When a sheet of BiSbSe$_{2}$Te (biaxial strain ε$_{∥}$ = +3%) is calculated with HSE06@PBE, the calculated smallest direct gap is 1.516 eV.
We ran HSE06@PBE on ilmenite CdSnO$_{3}$ [R$\bar{3}$] (under biaxial strain of +4.5% in the (11$\bar{2}$0) plane) and found that its calculated smallest direct gap is 2.353 eV. Experiment gives unstrained CdSnO3 (ilmenite, R-3) a band gap of 3.07 eV.
We ran DFT-PBEsol on zinc blende GeC [F$\bar{4}$3m] (under biaxial strain of +2% in the (001) plane) and found that its calculated smallest direct gap is 3.008 eV.
When cubic SrF2 [Fm-3m] (-1.2% biaxial strain in the (110) plane) is calculated with rSCAN, the calculated smallest direct gap is 7.714 eV.
When CsLaZr$_{2}$O$_{6}$ [Amm2] (-1% [010] uniaxial strain) is calculated with BLYP, the calculated smallest direct gap is 3.471 eV.
When GeSi5 [C2/m] is calculated with PBE0, the calculated smallest direct gap is 2.124 eV.
When GeSn$_{5}$N$_{8}$ [F$\bar{4}$3m] (-1.5% [001] uniaxial strain) is calculated with HSE06@PBE, the calculated smallest direct gap is 1.484 eV.
When Pb$_{2}$BiTaO$_{6}$ [Fm$\bar{3}$m] is calculated with DFT-HSE06, the calculated smallest direct gap is 1.911 eV.
When In$_{2}$Ga$_{2}$Se$_{3}$Te [P3m1] is calculated with r²SCAN+D3(BJ), the calculated smallest direct gap is 0.664 eV.
We ran B3LYP on GaP and found that its calculated smallest direct gap is 3.136 eV. Experiment gives GaP (F-43m) a smallest direct gap of 2.78 eV (zincblende, 300 K).
We ran DFT-HSE06 on a sheet of HfZrSe$_{4}$ (+1% uniaxial strain along the shortest lattice vector) and found that its calculated smallest direct gap is 1.065 eV.
We ran GW (G₀W₀@PBE) on tetragonal BaTiO3 [P4mm] and found that its calculated smallest direct gap is 3.811 eV. In the lab, it shows a smallest direct gap of 3.05 eV (tetragonal, single crystal, 298 K, from k^2 extrapolation, optical absorption edge).
We ran GW (G₀W₀@PBE) on ScGaN2 [R-3m] and found that its calculated smallest direct gap is 3.721 eV.
We ran LAK on Pb2HfTiO6 [Imm2] and found that its calculated smallest direct gap is 3.243 eV.
We ran DFT-PBEsol on HfS$_{2}$ [Pa$\bar{3}$] and found that its calculated smallest direct gap is 0.565 eV.
When ε-FeSi [P213] (+1.6% uniaxial strain along [111]) is calculated with GW (G₀W₀@PBEsol) (remark: doubtful: the gap is so narrow that the bands may be crossed or inverted), the calculated smallest direct gap is 0.129 eV. Experimentally, unstrained FeSi (cubic FeSi (B20), P213) has a smallest direct gap of 0.07 eV (single crystal, 7 K, spectroscopic ellipsometry).